Computed values

r2SCANh gives Sn2SrSe4 [Fdd2] (remark: it relaxed far from the starting structure) a formation energy per atom of -0.98 eV per atom.

PBE+D3 gives Cr2FeO4 [Fd-3m] (remark: D3 may have made this false) a formation energy per atom of -1.73 eV per atom. In experiments on it, the formation enthalpy is -1444.7 kJ/mol (chromite, 298 K).

DFT-PBE predicts that Zn2CaP2 [P-3m1] has a formation energy per atom of -0.72 eV per atom.

AM05 predicts that B11 AgTi has a formation energy per atom of -0.07 eV per atom. As measured, it has a formation enthalpy of -3.199 kJ/mol (powder, direct synthesis calorimetry).

revPBE+D3 predicts that columbite Nb2CoO6 (remark: D3 may have made this false) has a formation energy per atom of -2.11 eV per atom.

HSEsol predicts that stephanite (Ag5SbS4) has a formation energy per atom of -0.17 eV per atom.

vdW-DF3-opt2 predicts that YSi2 [P6/mmm] has a formation energy per atom of -0.55 eV per atom.

DFT-PBEsol gives rock-salt ZrC [Fm-3m] a formation energy per atom of -0.92 eV per atom. Experimentally, ZrC (Fm-3m) has a formation enthalpy of -47.7 kcal/mol (298 K).

PBE+D3 predicts that BaB6 [Pm-3m] has a formation energy per atom of -0.45 eV per atom. In the lab, BaB6 (Pm-3m) shows a formation enthalpy of -79.6 kcal/mol, or -0.493 eV/atom (298 K).

r2SCANh gives β-pyrochlore Os2RbO6 a formation energy per atom of -1.27 eV per atom.

rev-vdW-DF2 gives KBH4 [P42/nmc] a formation energy per atom of -0.41 eV per atom. In the lab, KBH4 (Fm-3m) shows a formation enthalpy of -229 kJ/mol.

SCAN gives Heusler InHfPd2 a formation energy per atom of -0.75 eV per atom.

r2SCAN, corrected for spin-orbit coupling gives AlSb [F-43m] a formation energy per atom of -0.27 eV per atom. Measurements on AlSb (F-43m) find a formation enthalpy of -50.4 kJ/mol (298 K, tabulated standard enthalpy).

DFT-PBEsol gives KZn4B3O9 [P2/c] a formation energy per atom of -1.98 eV per atom.

r2SCAN+U predicts that mullite-type Mn2BiO5 has a formation energy per atom of -1.81 eV per atom.

rVV10 predicts that Heusler SnHfRu2 [Fm-3m] has a formation energy per atom of -0.56 eV per atom.